AlSiAsO5 [C2/c], temperature: 300; Boltzmann equation in the hybrid HSE06; average κL at 300 K (HSE06, BTE): 5.67 W m-1 K-1; smallest principal value of the lattice thermal conductivity tensor at 300 K (HSE06): 3.37 W m-1 K-1; lattice thermal conductivity anisotropy κ_max/κ_min at 300 K (HSE06): 2.1; mean relative phonon linewidth at 300 K (HSE06): 1.4 %; relative weight of the Wigner coherence term in κ_lat at 300 K (BTE with the HSE06 hybrid functional): 9.11 %
cubic KTaO₃, temperature: 300; Boltzmann equation in the hybrid HSE06; average κL at 300 K (HSE06, BTE): 6.58 W m-1 K-1; κL along the lowest-κ direction at 300 K (HSE06, BTE): 6.58 W m-1 K-1; max-to-min anisotropy ratio of the phonon thermal conductivity at 300 K from HSE06 BTE calculations: 1.00; mean ratio of phonon linewidth to phonon frequency at 300 K from the Boltzmann equation with HSE06 force constants: 4.68 %; relative weight of the Wigner coherence term in κ_lat at 300 K (BTE with the HSE06 hybrid functional): 9.91 %; vs experiment: thermal conductivity 13.4 W/(m K) (300 K, 3-omega)
TlSrHfTaO₆ [No. 129], temperature: 300; Boltzmann equation in the hybrid HSE06; average κL at 300 K (HSE06, BTE): 3.90 W m-1 K-1; κL along the lowest-κ direction at 300 K (HSE06, BTE): 3.07 W m-1 K-1; max-to-min anisotropy ratio of the phonon thermal conductivity at 300 K from HSE06 BTE calculations: 1.41; mean relative phonon linewidth at 300 K (HSE06): 2.7 %; relative weight of the Wigner coherence term in κ_lat at 300 K (BTE with the HSE06 hybrid functional): 13.64 %
ζ-V₂O₅ [No. 12], temperature: 300; Boltzmann equation in the hybrid HSE06; average κL at 300 K (HSE06, BTE): 4.09 W m-1 K-1; κL along the lowest-κ direction at 300 K (HSE06, BTE): 1.83 W m-1 K-1; max-to-min anisotropy ratio of the phonon thermal conductivity at 300 K from HSE06 BTE calculations: 3.64; mean ratio of phonon linewidth to phonon frequency at 300 K from the Boltzmann equation with HSE06 force constants: 3.14 %; relative weight of the Wigner coherence term in κ_lat at 300 K (BTE with the HSE06 hybrid functional): 13.39 %; vs experiment: V2O5 (Pmmn): thermal conductivity 4.4 W/(m K) (298 K)
Bi₃ZnGe₃As₅O₂₄ [No. 143], temperature: 300; Boltzmann equation in the hybrid HSE06; average κL at 300 K (HSE06, BTE): 4.75 W m-1 K-1; κL along the lowest-κ direction at 300 K (HSE06, BTE): 2.18 W m-1 K-1; max-to-min anisotropy ratio of the phonon thermal conductivity at 300 K from HSE06 BTE calculations: 2.78; mean ratio of phonon linewidth to phonon frequency at 300 K from the Boltzmann equation with HSE06 force constants: 1.30 %; relative weight of the Wigner coherence term in κ_lat at 300 K (BTE with the HSE06 hybrid functional): 11.93 %
Be5SeS4 [I-4m2], temperature: 300; Boltzmann equation in the hybrid HSE06; average κL at 300 K (HSE06, BTE): 78.23 W m-1 K-1; κL along the lowest-κ direction at 300 K (HSE06, BTE): 42.77 W m-1 K-1; max-to-min anisotropy ratio of the phonon thermal conductivity at 300 K from HSE06 BTE calculations: 2.24; mean ratio of phonon linewidth to phonon frequency at 300 K from the Boltzmann equation with HSE06 force constants: 0.29 %; relative weight of the Wigner coherence term in κ_lat at 300 K (BTE with the HSE06 hybrid functional): 0.24 %
Ba₄Ga₆O₁₂Te [No. 217], temperature: 300; Boltzmann equation in the hybrid HSE06; average κL at 300 K (HSE06, BTE): 1.52 W m-1 K-1; κL along the lowest-κ direction at 300 K (HSE06, BTE): 1.52 W m-1 K-1; max-to-min anisotropy ratio of the phonon thermal conductivity at 300 K from HSE06 BTE calculations: 1.00; mean relative phonon linewidth at 300 K (HSE06): 3.9 %; relative weight of the Wigner coherence term in κ_lat at 300 K (BTE with the HSE06 hybrid functional): 21.86 %
Ca₃Ta₂Nb₄O₁₂ [No. 25], temperature: 300; Boltzmann equation in the hybrid HSE06; average κL at 300 K (HSE06, BTE): 21.47 W m-1 K-1; smallest principal value of the lattice thermal conductivity tensor at 300 K (HSE06): 6.86 W m-1 K-1; lattice thermal conductivity anisotropy κ_max/κ_min at 300 K (HSE06): 4.4; mean relative phonon linewidth at 300 K (HSE06): 0.5 %; relative weight of the Wigner coherence term in κ_lat at 300 K (BTE with the HSE06 hybrid functional): 2.11 %
CuZnF₄ [No. 12], temperature: 300; Boltzmann equation in the hybrid HSE06 (remark: without scattering by spins); average κL at 300 K (HSE06, BTE): 5.51 W m-1 K-1; smallest principal value of the lattice thermal conductivity tensor at 300 K (HSE06): 3.87 W m-1 K-1; lattice thermal conductivity anisotropy κ_max/κ_min at 300 K (HSE06): 1.8
CuAu-ordered GaAlAs2 [P-4m2], temperature: 300; Boltzmann equation in the hybrid HSE06; average κL at 300 K (HSE06, BTE): 43.51 W m-1 K-1; κL along the lowest-κ direction at 300 K (HSE06, BTE): 39.26 W m-1 K-1; max-to-min anisotropy ratio of the phonon thermal conductivity at 300 K from HSE06 BTE calculations: 1.16; mean ratio of phonon linewidth to phonon frequency at 300 K from the Boltzmann equation with HSE06 force constants: 0.33 %; relative weight of the Wigner coherence term in κ_lat at 300 K (BTE with the HSE06 hybrid functional): 0.07 %; vs experiment: Al0.5Ga0.5As (alloy, F-43m): thermal conductivity 11 W/(m K) (alloy)
Ba₃Lu₂Y₂O₉ [No. 146], temperature: 300; Boltzmann equation in the hybrid HSE06; average κL at 300 K (HSE06, BTE): 1.60 W m-1 K-1; κL along the lowest-κ direction at 300 K (HSE06, BTE): 1.54 W m-1 K-1; max-to-min anisotropy ratio of the phonon thermal conductivity at 300 K from HSE06 BTE calculations: 1.12; mean relative phonon linewidth at 300 K (HSE06): 5.7 %; relative coherence contribution to the lattice thermal conductivity at 300 K (HSE06): 29 %
vaterite LuBO₃ [No. 15], temperature: 300; Boltzmann equation in the hybrid HSE06; average κL at 300 K (HSE06, BTE): 4.35 W m-1 K-1; κL along the lowest-κ direction at 300 K (HSE06, BTE): 3.74 W m-1 K-1; max-to-min anisotropy ratio of the phonon thermal conductivity at 300 K from HSE06 BTE calculations: 1.42; mean ratio of phonon linewidth to phonon frequency at 300 K from the Boltzmann equation with HSE06 force constants: 2.61 %; relative weight of the Wigner coherence term in κ_lat at 300 K (BTE with the HSE06 hybrid functional): 10.57 %